Calculated properties

r2SCAN0 run on MgO (I4/mcm) finished: volume per atom = 9.2 Å³ per atom; vs expt.: MgO (Fm-3m): volume = 9.34 Å³/atom (296 K, diffraction)
DFT (r2SCAN) run on BeOsSi (Ama2, #40) finished: volume per atom = 11.3 Å³ per atom
HSEsol run on Ni2LiSb (Fm-3m, #225) finished: volume per atom = 12.6 Å³ per atom
DFT (r2SCAN) run on CaGe (Cmcm) finished: volume per atom = 24.6 Å³ per atom